Simulation summary

Compound & Space group & Case & Method & Remark & Result & experimental value \\
\hline
BeZn$_4$S$_5$ & R3m, rhombohedral & - & PET-OMat-S (machine-learned potential) & - & E$_{form}$ -0.84 eV/atom & - \\
TiW$_2$Al$_5$ & P4/mmm, tetragonal & +1% [110] uniaxial strain & r2SCAN & - & ⟨ε$_⊥$⟩ -0.238 % & - \\
In2Al6Sb5As3 & P3m1 & -1% biaxial strain in the (0001) plane & HSE06 & - & theoretical energy gap 0.39 eV & - \\
hematophanite (Pb$_4$Fe$_3$O$_8$Cl) & - & at 3 GPa & AM05 & - & magnetization M 0.75 Bohr magnetons per atom & - \\
C$_{12}$H$_{10}$CuN$_{12}$ & P$\bar{1}$, triclinic & - & rVV10 & - & volume 10.5 Å3/atom & volume = 10.92 Å³/atom (293 K, diffraction) \\
HgMoIr$_2$ & P4/mmm, tetragonal & - & PET-MAD-S 1.6 (machine-learned potential) & - & E$_{form}$ 0.03 eV/atom & - \\
Y$_2$ScAlN$_4$ & C2/m, monoclinic & under uniaxial strain of +2% in the [010] direction, other dimensions fixed & optB86b-vdW & - & theoretical lowest direct band-gap energy E$_{dir}$ 1.265 eV & - \\
MnFeSn & Pnma & - & PET-OMat-S (machine-learned potential) & - & volume 15.6 Å3/atom & - \\
Tm$_3$PbB & Pm$\bar{3}$m, cubic & - & PBEsol & - & volume 24.2 Å3/atom & - \\
Mg3La2O6 & R3m & - & r2SCAN & - & E$_{form}$ -2.99 eV/atom & - \\
ZrTi$_2$V$_6$ & C2/m, monoclinic & in the unit cell of ZrTi$_2$Nb$_6$ & AM05 & - & density of states within about 0.2 eV of the Fermi energy 1.667 states/eV per atom & - \\
SnZr3S4Se4 & P3m1 & - & GFN1-xTB (tight binding) & doubtful: it relaxed to a cell whose proportions differ from the given one's by over 8% & wavenumber of the lowest-lying optical phonon at the Brillouin zone centre (negative if imaginary) 60.31 cm-1 & - \\
Mn4Co8Sn3Si & R-3m & - & SevenNet-l3i5 (machine-learned potential) & - & volume 12.8 Å3/atom & - \\
Ta$_7$Ni & Im$\bar{3}$m, cubic & +1.5% isotropic strain within the (110) plane & HSE06 & - & density of states within about 0.2 eV of the Fermi energy 0.884 states/eV per atom; strain energy E$_s$ 4.549 meV atom⁻¹; avg. in-plane stress (+ = tension) 2.621 GPa & - \\
1T-TaTe$_2$ & P$\bar{3}$m1, trigonal & - & LDA & - & volume 25.3 Å3/atom & TaTe2 (C2/m): volume = 26.32 Å³/atom (diffraction) \\
SbAlCl$_6$ & C2/m, monoclinic & -0.5% isotropic strain within the (010) plane & rev-vdW-DF2 & - & strain energy E$_s$ 0.111 meV atom⁻¹; avg. in-plane stress (+ = tension) -0.051 GPa & - \\
CoAu$_4$Cu$_3$ & P3m1, trigonal & - & PET-OMat-S (machine-learned potential) & - & polycrystalline shear modulus in the Voigt-Reuss-Hill approximation 23.72 GPa; Young's modulus (Voigt–Reuss–Hill average) 67.31 GPa; single-crystal elastic constant C11 172.5 GPa; single-crystal elastic constant C12 134.4 GPa; single-crystal elastic constant C13 106.8 GPa; single-crystal elastic constant C33 200.1 GPa & - \\
Ta$_3$In$_2$Se$_6$ & R32, rhombohedral & - & PBEsol & - & volume 22.9 Å3/atom & - \\
Ge$_5$Si$_5$C$_2$ & Cm, monoclinic & +2.4% [010] uniaxial strain & r2SCAN & - & unit cell dimension a 18.99 Å; b lattice parameter 3.725 Å; c 6.397 Å; D$_{calc}$ 4.091 g/cc; mean nearest-neighbour (NN) spacing 2.146 Å; minimum distance from Si to its nearest neighbors 1.970 Å & - \\
PbFeC$_2$O$_6$ & R$\bar{3}$m, rhombohedral & - & optB88-vdW & - & magnetization M 0.40 Bohr magnetons per atom & - \\
Mg$_5$Y & Cmmm, orthorhombic & - & HSE06 & - & density of states within about 0.2 eV of the Fermi energy 0.457 states/eV per atom & - \\
ScTiSnN & P-3m1 & - & RPA@r²SCAN & - & E$_{form}$ -1.21 eV/atom & - \\
Sc2CI2 & P-3m1 & - & SCAN+rVV10 & - & theoretical energy gap 0.29 eV & - \\
KLaO$_2$ & P6$_3$/mmc, hexagonal & at 10 GPa & HSE06 & - & bulk modulus B$_0$ 113 GPa & - \\
ScAuSn & Pnma, orthorhombic & - & r2SCAN & - & E$_{form}$ -0.65 eV/atom & - \\
KTaF6 & R-3m & - & r2SCAN & doubtful & m$_e$* 6.26 m_e & - \\
gamma-Ge$_3$N$_4$ & - & -2.4% biaxial (110) strain at constant perpendicular cell length & HSE06 & - & theoretical energy gap 3.42 eV & - \\
corundum-type Mg$_4$Ta$_2$O$_9$ & - & - & HSE06 & - & unit cell dimension a 5.153 Å; c 14.03 Å; D$_{calc}$ 6.208 g/cc; mean nearest-neighbour (NN) spacing 1.964 Å; minimum distance from Ta to its nearest neighbors 1.899 Å; longest Ta bond length in the first coordination shell 2.112 Å & a = 5.17, c = 14.143 Å (Nb2Mn4O9 type) \\
MgVF6 & C2/m & -1% biaxial strain in the (100) plane & MACE-MPA-0+D3(BJ) (machine-learned potential) & - & volume 14.2 Å3/atom & - \\
NbS & P$\bar{6}$m2, hexagonal & +1.5% isotropic strain within the (0001) plane & HSE06 & - & density of states within about 0.2 eV of the Fermi energy 0.532 states/eV per atom; average band velocity magnitude at E$_F$ 6.550 10⁵ m/s; strain energy E$_s$ 7.492 meV atom⁻¹; avg. in-plane stress (+ = tension) 5.080 GPa & - \\
Co$_2$PtIr$_2$Al$_3$ & Pmm2, orthorhombic & - & PBEsol & - & volume 13.0 Å3/atom & - \\
Y2AsPO6 & R3m & - & PBEsol & - & volume 16.9 Å3/atom & - \\